DFT results

- Mg2TiGeO6 [R3], Si substituting for Ge, 1 in 4: r2SCAN+rVV10 (remark: doubtful: it includes the strain energy of another functional's geometry) substitution energy E_sub -2.92 eV
- hexagonal RhCo [P-6m2, No. 187]: DFT-PBEsol a 2.619 Å, lattice constant c 4.135 Å
- orthorhombic ordered AlP0.4As0.6(100) [Imm2, No. 44], slab thickness = 7.9 Å: HSE06@PBE calculated bandgap energy 1.95 eV
- beta-InGaO3(100), slab thickness = 12.7 Å: RPBE ionization potential (IP) 6.51 eV
- Ag2ZnO4 [I41/amd], B substituting for Zn, 1 in 4: DFT-PBEsol (remark: doubtful: the moment doesn't fit the electron count, so bands are partly filled on this k-mesh) net spin magnetization integrated over the cell 0.510 μB, largest single-site spin moment (m_max) 0.027 μB
- tetragonal CuAuSn(001) [I4/mmm, No. 139], slab thickness = 12.8 Å: DFT-PBEsol electron work function 4.59 eV
- orthorhombic ordered Hf0.5Zr0.5B2 [Immm, No. 71]: revTPSS (remark: doubtful: it includes the strain energy of another functional's geometry) formation energy per atom -1.12 eV atom⁻¹
- AgRhO2 [P63/mmc], (10-10) surface, 10.6 Å film: DFT-PBEsol electron affinity 4.68 eV
- rhombohedral InAlO3 [R3c, No. 161], neutral F in an interstitial position, 40-atom cell, μ_i = μ_i(pure element): SevenNet-l3i5 (machine-learned potential) ΔE_f 0.88 eV
- MgBi2O6 [P42/mnm]: DFT (r2SCAN) C13 102.4 GPa, C33 294.2 GPa, C44 69.64 GPa
- rhombohedral ordered Mg0.5Zn0.5O(11-20) [R-3m, No. 166], slab thickness = 8.9 Å: HSE06@PBE ionization potential (IP) 6.19 eV
- GeSb2Se4, neutral Se-on-Ge antisite defect in a sheet, simulation box of 28 atoms: optB88-vdW (remark: doubtful) ionization potential (IP) 4.82 eV
- t-HfO2(100), slab thickness = 7.1 Å: HSE06@PBE calculated bandgap energy 5.59 eV [measured: bulk HfO2 (P21/c): band gap = 5.9 eV]
- rhombohedral Ge3C [R3m, No. 160]: DFT (r2SCAN) DOS within ~0.4 eV of E_F 0.128 states/eV per atom
- orthorhombic Fe2CoNi2 [Imm2, No. 44]: MACE-MPA-0 (machine-learned potential) Debye temperature from elastic constants 444.1 K
- hexagonal Sc2Al [P63/mmc, No. 194]: LDA (VWN) DOS within ~0.2 eV of E_F 1.283 states/eV per atom
- orthorhombic Si2CGe(110) [Pmc21, No. 26], slab thickness = 12.0 Å: DFT-PBE calculated bandgap energy 0.86 eV
- Mg3ZnIn2 [P-62m], (010) surface, 5.0 Å film: DFT (r2SCAN) DOS within ~0.2 eV of E_F 0.361 states/eV per atom
- monoclinic IrCo2(001) [C2/c, No. 15], slab thickness = 10.4 Å: DFT-PBEsol magnetic moment per atom 1.26 μ_B/atom
- trigonal HfZrVN3(11-20) [P3m1, No. 156], slab thickness = 9.5 Å: DFT (r2SCAN) (remark: doubtful) DOS within ~0.2 eV of E_F 0.412 states/eV per atom
- hexagonal Nb3S4 [P63/m, No. 176], Se dopant on a S site (6-fold site), 1 out of 16: DFT-PBE (remark: doubtful) DOS within ~0.4 eV of E_F 0.383 states/eV per atom
- Ti2InC MAX phase, neutral C self-interstitial, 32-atom cell, μ_i = μ_i(pure element): DFT-PBE (remark: doubtful: it includes the strain energy of another functional's geometry) ΔE_f 2.89 eV
- tetragonal ordered Sn0.5Ge0.5 [I-4m2, No. 119]: DFT-PBEsol formation energy per atom 0.06 eV atom⁻¹
- tetragonal IrO2(100) [P42/mnm, No. 136], slab thickness = 4.5 Å: BLYP DOS within ~0.2 eV of E_F 1.023 states/eV per atom
- tetragonal Ga3NAs2(100) [I-4m2, No. 119], slab thickness = 3.8 Å: RPBE (remark: doubtful: it includes the strain energy of another functional's geometry) surface energy 0.27 J m-2
- rhombohedral WMoS3Se [R3m, No. 160], neutral Se-site vacancy, simulation box of 24 atoms: rev-vdW-DF2 calculated largest energy gap near the Fermi level 0.491 eV, calculated gap between the highest occupied and lowest unoccupied levels 0.491 eV
- rhombohedral YSc2InN4 [R3m, No. 160]: optB88-vdW calculated largest energy gap near the Fermi level 0.795 eV, calculated gap between the highest occupied and lowest unoccupied levels 0.795 eV
- cubic La4Ag8Mg3In [Pm-3m, No. 221]: DFT-PBE DOS within ~0.4 eV of E_F 0.696 states/eV per atom, highest Γ-point phonon frequency of the simulation cell 168.2 cm-1, excess enthalpy over a mechanical mixture of Fm-3m LaAg2In and Fm-3m LaAg2Mg 2.563 meV per atom
- orthorhombic PtSi(010) [Pnma, No. 62], slab thickness = 7.2 Å: revPBE calculated bandgap energy 0.00 eV [measured: bulk PtSi (B31, Pnma): band gap = 0 eV (a metal, no gap)]
- orthorhombic In2NP(110) [Pmc21, No. 26], slab thickness = 16.6 Å: hybrid DFT (HSE06) ionization potential (IP) 5.63 eV
- rhombohedral ScIn2GaO6 [R3, No. 146], neutral In-on-Ga antisite defect, 40-atom cell, μ_i = μ_i(pure element): MACE-MPA-0 (machine-learned potential) ΔE_f 0.71 eV
- tetragonal LaYP2O8 [I-4m2, No. 119], Ge dopant on a P site (site 1 of 2), 25% Ge doping: mBJ net spin magnetization integrated over the cell 1 μB, largest single-site spin moment (m_max) 0.167 μB